Calculations on CuMgPBr (P4/mmm, No. 123) with DFT (PBE) (remark: doubtful: the cell is unstable against strain in DFT) yield a C11 of 37.36 GPa, a C12 of 103.4 GPa, a C13 of 33.45 GPa, a C33 of 139.0 GPa and a C44 of 26.12 GPa. Calculations on InCuC₂O₆ (R3̄, No. 148) with MACE-MPA-0 (machine-learned potential) yield a C11 of 161.5 GPa, a C12 of 92.78 GPa, a C13 of 57.90 GPa, a C33 of 97.71 GPa and a C44 of -3.42 GPa. Calculations on SnHfS₄ (P4̄m2, No. 115) with PET-MAD-S 1.6 (machine-learned potential) yield a C11 of 66.00 GPa, a C12 of 151.9 GPa, a C13 of 44.13 GPa, a C33 of 68.24 GPa and a C44 of -53.88 GPa. Calculations on rutile titanium(IV) oxide with PET-OMAD-S+D3(BJ) (machine-learned potential) yield a C11 of 174.7 GPa, a C12 of 296.2 GPa, a C13 of 161.7 GPa, a C33 of 483.6 GPa and a C44 of 119.3 GPa. When it is measured, the C11 is 269 GPa (rutile, 298 K), the C12 is 180.8 GPa (rutile, single crystal), the C13 is 147 GPa (single crystal, 300 K), the C33 is 480 GPa and the C44 is 124.4 GPa (rutile, single crystal, 298 K, adiabatic). With SevenNet-0 (machine-learned potential), we obtain for In₃Co (P6₃/mmc, No. 194) a C11 of 38.44 GPa, a C12 of 46.28 GPa, a C13 of 50.60 GPa, a C33 of 122.2 GPa and a C44 of 13.33 GPa. Calculations on AlIn₂N₂As (P3m1, No. 156) with SevenNet-0 (machine-learned potential) (remark: doubtful: the cell is unstable against strain in DFT) yield a C11 of 137.4 GPa, a C12 of 68.87 GPa, a C13 of 36.20 GPa, a C33 of 75.34 GPa and a C44 of -2.10 GPa. With PET-OMAD-S (machine-learned potential), we obtain for SnCdNAs (R3m, No. 160) a C11 of 63.13 GPa, a C12 of 86.36 GPa, a C13 of 61.39 GPa, a C33 of 127.4 GPa and a C44 of 13.88 GPa. Calculations on CaHgH3 (R3c) with PET-MAD-S 1.6 (machine-learned potential) yield a C11 of 62.70 GPa, a C12 of 42.63 GPa, a C13 of 27.69 GPa, a C33 of 45.61 GPa and a C44 of -7.29 GPa. With rVV10, we obtain for B₂NAs (P6̄m2, No. 187) (remark: doubtful: the cell is unstable against strain in DFT) a C11 of 180.0 GPa, a C12 of 380.4 GPa, a C13 of 1.51 GPa, a C33 of 31.09 GPa and a C44 of 7.57 GPa. Calculations on MnCoNiGe (F-43m) with SevenNet-l3i5 (machine-learned potential) yield a C11 of 169.4 GPa, a C12 of 193.1 GPa and a C44 of 32.90 GPa. With DFT (PBEsol), we obtain for Ag (Fm-3m) (remark: doubtful) a C11 of 144.2 GPa, a ν_VRH of 0.366 and a polycrystalline P-wave velocity of 3.933 km s⁻¹. Experimentally, it has a C11 of 124 GPa (single crystal, 300 K), a Poisson's ratio of 0.37 (fcc, annealed) and a longitudinal speed of sound of 3.6 km/s (isotropic). With CHGNet 0.3.0 (machine-learned potential), we obtain for SnCdO₂ (I4mm, No. 107) (remark: doubtful: it relaxed to a cell whose proportions differ from the given one's by over 8%) a C11 of 56.80 GPa, a C12 of 38.86 GPa, a C13 of 3.14 GPa, a C33 of 8.68 GPa and a C44 of -4.36 GPa. Calculations on InMg₂Mn (Fm3̄m, No. 225) with MACE-MPA-0 (machine-learned potential) yield a C11 of 26.28 GPa, a C12 of 40.69 GPa and a C44 of 30.44 GPa. Calculations on thallium bismuth ditelluride (R3̄m, No. 166) with PW91 yield a C11 of 60.24 GPa. With DFT (r2SCAN), we obtain for Al₆La (Pm3̄m, No. 221) (remark: doubtful: the cell is unstable against strain in DFT) a C11 of 97.69 GPa, a C12 of 13.14 GPa and a C44 of -20.42 GPa. Calculations on BScN₂ (P4̄m2, No. 115) with DFT (PBE) (remark: doubtful: the cell is unstable against strain in DFT) yield a C11 of 320.8 GPa, a C12 of 94.16 GPa, a C13 of 138.0 GPa, a C33 of 416.7 GPa and a C44 of -148.9 GPa. With DFT (PBE), we obtain for Sn₃Sb₄ (P6₃/m, No. 176) a C11 of 17.89 GPa, a C12 of 12.10 GPa, a C13 of 10.28 GPa, a C33 of 33.46 GPa and a C44 of -4.80 GPa. Calculations on LaHf2TaO8 (I-4) with MACE-MPA-0 (machine-learned potential) yield a C11 of 253.4 GPa, a C12 of 102.2 GPa, a C13 of 95.38 GPa, a C33 of 221.9 GPa and a C44 of 7.27 GPa. Calculations on elemental ruthenium (Im3̄m, No. 229) with SevenNet-0 (machine-learned potential) (remark: doubtful: the cell is unstable against strain in DFT) yield a C11 of 311.7 GPa, a C12 of 322.8 GPa and a C44 of 30.72 GPa. With CHGNet 0.3.0 (machine-learned potential), we obtain for MnPtSb (F-43m) a C11 of 85.88 GPa, a C12 of 82.67 GPa and a C44 of -5.93 GPa. Calculations on CrNbGe (P3m1, No. 156) with SevenNet-l3i5 (machine-learned potential) (remark: doubtful: it relaxed to a cell whose proportions differ from the given one's by over 8%) yield a C11 of 163.4 GPa, a C12 of 135.1 GPa, a C13 of 159.1 GPa, a C33 of 322.6 GPa and a C44 of 5.19 GPa. Calculations on PbSnNa₂I₆ (P4/m, No. 83) with PET-OMAD-S (machine-learned potential) yield a C11 of 22.65 GPa, a C12 of 23.60 GPa, a C13 of 5.49 GPa, a C33 of 53.59 GPa and a C44 of -2.34 GPa. With PET-MAD-S 1.6 (machine-learned potential), we obtain for Cs4WSO6 (P3) a C11 of 24.69 GPa, a C12 of 31.67 GPa, a C13 of 15.55 GPa, a C33 of 25.79 GPa and a C44 of -6.92 GPa. With MACE-MPA-0 (machine-learned potential), we obtain for CrPO₅ (P4/n, No. 85) (remark: doubtful: it relaxed to a cell whose proportions differ from the given one's by over 8%) a C11 of 82.06 GPa, a C12 of 50.45 GPa, a C13 of 3.86 GPa, a C33 of 0.06 GPa and a C44 of 2.98 GPa. With PET-OMat-S (machine-learned potential), we obtain for Ni₂PtCo₂Fe₅ (P4/mmm, No. 123) a C11 of 138.0 GPa, a C12 of 187.6 GPa, a C13 of 138.8 GPa, a C33 of 228.3 GPa and a C44 of 98.06 GPa. With DFT (PBEsol), we obtain for SnS (Fm-3m) (on the lattice of GeS) a C11 of 344.2 GPa, a C12 of 34.33 GPa and a C44 of -17.78 GPa. Calculations on ZrOS (F-43m) with DFT (r2SCAN) (remark: doubtful: the cell is unstable against strain in DFT) yield a C11 of 301.7 GPa, a C12 of 77.20 GPa and a C44 of -2202 GPa. With DFT (r2SCAN), we obtain for MgTa (Pm3̄m, No. 221) (remark: doubtful: the cell is unstable against strain in DFT) a C11 of 96.99 GPa, a C12 of 124.4 GPa and a C44 of 95.80 GPa. Calculations on BaMoP2O8 (P-3m1) with PET-OMat-S (machine-learned potential) yield a C11 of 150.1 GPa, a C12 of 76.36 GPa, a C13 of 32.15 GPa, a C33 of 81.68 GPa and a C44 of -0.21 GPa. Calculations on CaZnO2 (P-4m2) with SevenNet-0 (machine-learned potential) (remark: doubtful: the cell is unstable against strain in DFT) yield a C11 of 154.3 GPa, a C12 of 161.4 GPa, a C13 of 69.87 GPa, a C33 of 41.24 GPa and a C44 of 21.89 GPa. Calculations on TaGe (F4̄3m, No. 216) with MACE-MPA-0 (machine-learned potential) yield a C11 of 81.38 GPa, a C12 of 73.50 GPa and a C44 of -26.11 GPa. Calculations on cuprite dicopper oxide with PET-OMat-S (machine-learned potential) yield a C11 of 100.0 GPa, a C12 of 111.0 GPa and a C44 of 4.15 GPa. Measurements on Cu2O (Pn-3m) find a C11 of 121 GPa (cuprite, simple cubic, quoted earlier experiment), a C12 of 100.3 GPa (pulse-echo) and a C44 of 12.1 GPa (pulse-echo).